Simulation summary

HISS predicts that ZrTiOSe (#187) has a computed band gap of 0.00 eV. HISS predicts that Ta2V2WMn (#99) has a computed band gap of 0.00 eV. HSEsol predicts that SbNbO4 (#36) ((001) biaxial strain, ε∥ = +1.6%, ε⊥ = 0) has a computed band gap of 3.27 eV. Measurements on unstrained SbNbO4 (Pna21) find a band gap of 3.1 eV (powder, diffuse reflectance). HSE06 hybrid DFT gives YInF4 (#15) (at the lattice parameters of ScInF4) a computed band gap of 2.96 eV. DFT-LDA gives Mg3ZnO4 (Pm-3m) (-1.5% uniaxial strain along [111]) a computed band gap of 2.33 eV. HSE06 hybrid DFT gives Li2SnO3 (Cmmm) (+2.4% uniaxial strain along [100]) a computed band gap of 4.07 eV. evGW@r2SCAN predicts that MgZn3S3Te (#156) (at the lattice parameters of CdZn3S3Te) has a computed band gap of 1.74 eV. r2SCAN meta-GGA gives Ti2Pt2InSb (I-42d) a computed band gap of 0.92 eV. HSE06 hybrid DFT predicts that InGaAl3Sb5 (#44) has a computed band gap of 1.29 eV. HSE06 hybrid DFT gives C54 titanium disilicide (#70) (-2.4% (001) biaxial strain) a computed band gap of 0.00 eV. In experiments on unstrained TiSi2 (face-centred orthorhombic, Fddd), the band gap is 0 eV (a metal, no gap). HSE06 hybrid DFT gives MgSeO4 (magnesium selenate) (#31) a computed band gap of 5.43 eV. r2SCAN0 gives Na2SiSeO6 (#146) ((11-20) biaxial strain, ε∥ = +2.25%, ε⊥ = 0) a computed band gap of 6.27 eV. HSE06 hybrid DFT predicts that CaAg4P2 (#65) (-1.6% (001) biaxial strain) has a computed band gap of 0.00 eV. GW (G₀W₀@r2SCAN) gives LiBO2 (lithium metaborate) (#9) a computed band gap of 8.14 eV. When LiBO2 (P21/c) is measured, the optical gap is 7.56 eV (vacuum-UV transmission cutoff). HSE06 hybrid DFT predicts that BNbO4 (#82) has a computed band gap of 6.20 eV. HSE06+D3 gives PbCl4 (lead tetrachloride) (#121) (external pressure of 4.5 GPa) a computed band gap of 2.72 eV. optB88-vdW predicts that Sr2Ag8ZnHg (#187) has a computed band gap of 0.00 eV. BLYP predicts that HfTiSi2O8 (#21) (-0.75% axial strain in the [010] direction) has a computed band gap of 2.46 eV. DFT (PBEsol) predicts that tetragonal LaVO4 (I41/amd) (+3% uniaxial strain along [001]) has a computed band gap of 2.89 eV. In the lab, unstrained LaVO4 (monoclinic monazite, P21/c) shows a band gap of 3.4 eV (powder, 300 K, diffuse reflectance). HSE06 hybrid DFT predicts that TiSi2C3 (#119) (+1.5% uniaxial deformation along [001], cell otherwise fixed) has a computed band gap of 1.65 eV. DD-r2SCANH gives MgBeSn2P2As2 (#1) a computed band gap of 1.60 eV. HSE06 hybrid DFT predicts that monoclinic gallium(III) sulfide (external pressure of 8 GPa) has a computed band gap of 3.19 eV. Experimentally, Ga2S3 (Cc) at ambient pressure has a band gap of 2.8 eV. evGW0@r2SCAN predicts that InGaZnO4 (R3m) has a computed band gap of 3.35 eV. In experiments on InGaZnO4 (R-3m), the band gap is 3.27 eV (powder, optical gap). EV93 gives Al4CO4 (Cmc21) (+2.25% uniaxial strain along [001]) a computed band gap of 4.40 eV.